AlGaN₆Sc₄ in No. 129 by DFT-PBEsol → lattice constant a 3.113 Å, c-axis lattice parameter 26.13 Å, ρ_calc 4.730 g/cm^3, mean nearest-neighbour distance 2.123 Å, shortest Sc–neighbor distance in the first coordination shell 2.108 Å, longest Sc–X distance (X = first-shell neighbor) 2.309 Å
Hf₂S₂Se₆TiZr in No. 8, (100) biaxial strain, ε = -1.5% by r2SCAN+D3(BJ) → lattice constant a 25.32 Å, length of lattice vector b 3.622 Å, c-axis lattice parameter 6.268 Å, ρ_calc 6.164 g/cm^3, mean nearest-neighbour distance 2.571 Å, shortest Hf–neighbor distance in the first coordination shell 2.522 Å
27R-CSi in No. 160, +3% axial strain in the [0001] direction by DFT-PBEsol → lattice constant a 3.071 Å, c-axis lattice parameter 70.04 Å, ρ_calc 3.143 g/cm^3, mean nearest-neighbour distance 1.892 Å, shortest C–neighbor distance in the first coordination shell 1.891 Å, longest C–X distance (X = first-shell neighbor) 1.938 Å [measured: unstrained CSi (27R, R3m): a = 3.08, c = 68 Å, density = 3.21 g/cm³]
C₂N₃Ta₂W₃ in No. 156, (0001) biaxial strain, ε = +1% by DFT-PBEsol → lattice constant a 2.937 Å, c-axis lattice parameter 14.16 Å, ρ_calc 15.37 g/cm^3, mean nearest-neighbour distance 2.196 Å, shortest N–neighbor distance in the first coordination shell 2.184 Å, longest N–X distance (X = first-shell neighbor) 2.255 Å
AgPtTa₃W₃ in No. 47, (001) biaxial strain, ε = -2.25% by DFT-r2SCAN → lattice constant a 3.356 Å, length of lattice vector b 4.318 Å, c-axis lattice parameter 8.965 Å, ρ_calc 17.86 g/cm^3, mean nearest-neighbour distance 2.734 Å, shortest Pt–neighbor distance in the first coordination shell 2.734 Å
C₂N₃Nb₂W₃ in No. 187 by DFT-r2SCAN → lattice constant a 2.932 Å, c-axis lattice parameter 14.31 Å, ρ_calc 12.52 g/cm^3, mean nearest-neighbour distance 2.183 Å, shortest N–neighbor distance in the first coordination shell 2.179 Å, longest N–X distance (X = first-shell neighbor) 2.241 Å
tetragonal GeS₂ in No. 122 by PBE+D3(BJ) → lattice constant a 5.437 Å, c-axis lattice parameter 9.295 Å, ρ_calc 3.306 g/cm^3, mean nearest-neighbour distance 2.238 Å, minimum pair distance r_min around Ge sites 2.238 Å [measured: a = 5.48, c = 9.143 Å (diffraction); GeS2 (orthorhombic, Fdd2): density = 2.94 g/cm³ (single crystal)]
AlCuTi₂ in No. 123 by DFT-PBEsol → lattice constant a 3.810 Å, c-axis lattice parameter 4.029 Å, ρ_calc 5.289 g/cm^3, mean nearest-neighbour distance 2.694 Å
ordered Hf₀.₅Zr₀.₅O₂ in No. 7, (010) biaxial strain, ε = +1% by DFT-r2SCAN → lattice constant a 5.185 Å, length of lattice vector b 5.158 Å, c-axis lattice parameter 5.366 Å, ρ_calc 7.828 g/cm^3, mean nearest-neighbour distance 2.078 Å, shortest Zr–neighbor distance in the first coordination shell 2.044 Å
Al₂AsGa₄P₅ in No. 8, (001) biaxial strain, ε = -1% by DFT-PBEsol → lattice constant a 14.24 Å, length of lattice vector b 3.829 Å, c-axis lattice parameter 9.306 Å, ρ_calc 3.825 g/cm^3, mean nearest-neighbour distance 2.354 Å, shortest Al–neighbor distance in the first coordination shell 2.344 Å
PtBi2 in P31m by DFT-PBE → lattice constant a 6.685 Å, c-axis lattice parameter 6.300 Å, ρ_calc 12.53 g/cm^3, mean nearest-neighbour distance 2.813 Å [measured: a = 6.571, c = 6.159 Å (trigonal layered, single crystal); PtBi2 (pyrite, Pa-3): density = 13.526 g/cm³ (298 K)]
ScGaAl2N4 in Pm, +1.5% uniaxial strain along [010] by DFT-PBEsol → lattice constant a 5.078 Å, length of lattice vector b 3.270 Å, c-axis lattice parameter 5.606 Å, ρ_calc 4.008 g/cm^3, mean nearest-neighbour distance 1.919 Å, shortest Sc–neighbor distance in the first coordination shell 2.026 Å